Simulation summary

## AlPO4 [I-4], -2% biaxial strain in the (001) plane
r2SCAN+D4 results
calculated VBM–CBM gap: 6.59 eV
experimental value: unstrained AlPO4 (phase not stated): optical gap 8.1 eV

## V6SiAs [Pm-3]
PBE results
volume: 13.1 Å³/atom

## Ba2HfRuO6 [P4/mmm], -1.6% biaxial strain in the (001) plane
PBEsol results
remark: not the ground state
near-Fermi-level density of states (DOS, window half-width ≈ 0.2 eV): 0.375 states/eV per atom
spin polarization P close to the Fermi level: 15.27 %
highest spin moment of any atom: 0.727 Bohr magnetons

## GeSiO4 [Cmmm], +3% biaxial strain in the (001) plane
r2SCAN results
volume: 8.9 Å³/atom

## ordered Sc0.25Ga0.25Al0.5N [Pm], +1.6% biaxial strain in the (001) plane, other dimensions held
PBE results
mean nearest-neighbor separation: 1.949 angstrom
distance from scandium to the closest atom in its first coordination shell: 2.049 angstrom
longest Sc–X distance (X = first-shell neighbor): 2.170 angstrom

## CdGeSeTe [R3m]
r2SCAN results
remark: doubtful: so small a gap may close between the k-points
calculated VBM–CBM gap: 0.06 eV

## willemite-II Si3N4, +0.5% biaxial strain in the (111) plane
PBE results
strain-induced change in total energy: 0.842 meV/atom
mean in-plane normal stress in the tension-positive convention: 2.937 GPa

## IrTiSi2 [Pmn21]
LAK results
remark: doubtful: it includes the strain energy of another functional's geometry
formation energy: -0.55 eV per atom

## Sn2Si4C5Ge [Pm], +2.4% uniaxial strain along [100]
r2SCAN results
calculated VBM–CBM gap: 0.00 eV

## TaMoS4 [P-6m2], -3.6% biaxial strain in the (0001) plane, other dimensions held
PBE+D3(BJ) results
calculated VBM–CBM gap: 0.00 eV

## ordered Ta0.5Nb0.5P [P-6m2], at 3 GPa
PBE results
calculated VBM–CBM gap: 0.00 eV

## TaHfTe4 [P2/m]
LDA results
near-Fermi-level density of states (DOS, window half-width ≈ 0.2 eV): 0.515 states/eV per atom

## ordered ZnSe0.75Te0.25 [P3m1]
SevenNet-l3i5 (machine-learned potential) results
B0: 52 GPa

## ordered Sc0.25In0.75N [Cm], +2.4% biaxial strain in the (001) plane, other dimensions held
PBEsol results
mean in-plane normal stress in the tension-positive convention: 6.705 GPa

## Mn3SnN [R-3m], +2.4% biaxial strain in the (0001) plane
r2SCAN results
calculated VBM–CBM gap: 0.00 eV

## Cu2ZnO4 [I41/amd]
LDA results
volume: 10.4 Å³/atom

## CoAuCu2Sn4 [P2/m]
MACE-MPA-0 (machine-learned potential) results
Voigt–Reuss–Hill shear modulus: 29.86 GPa
modulus of elasticity (Hill average): 79.47 GPa
isotropic Poisson ratio (VRH): 0.331
isotropic aggregate VP: 3.629 km/s
S-wave velocity of the polycrystalline material: 1.824 km/s
elastic Debye temperature θD: 225.0 K

## RuCo2NiSi8 [Cmmm], at 5 GPa
PBEsol results
volume: 12.8 Å³/atom

## CdSiO3 [R-3c], on the lattice of MgSiO3
PBE results
calculated VBM–CBM gap: 2.99 eV
experimental value: unstrained CdSiO3 (P21/c): band gap 5.1 eV (powder, 10 K, synchrotron UV-VUV luminescence excitation edge)

## MgGeN2 [R3m]
r2SCAN results
elastic constant C33: 327.1 GPa
elastic constant C44: 48.57 GPa
isotropic Poisson ratio (VRH): 0.287
isotropic aggregate VP: 7.512 km/s
S-wave velocity of the polycrystalline material: 4.108 km/s
elastic Debye temperature θD: 596.7 K

## ordered GaTe0.5Se0.5 [R3m]
RPBE+D3 results
volume: 28.4 Å³/atom

## HgZn2Sn [F-43m]
LDA results
near-Fermi-level density of states (DOS, window half-width ≈ 0.2 eV): 0.365 states/eV per atom
⟨vF⟩: 11.62 10⁵ m/s

## WPt3 [I4/mmm], -2.25% biaxial strain in the (001) plane
PBE results
unit-cell parameter a: 3.831 angstrom
c: 8.290 angstrom
volumetric mass density: 21.00 g cm⁻³
mean nearest-neighbor separation: 2.709 angstrom
distance from tungsten to the closest atom in its first coordination shell: 2.709 angstrom
longest W–X distance (X = first-shell neighbor): 2.822 angstrom

## Pt3PdGe2Si2 [Pm], at 8 GPa
r2SCAN results
volume: 15.1 Å³/atom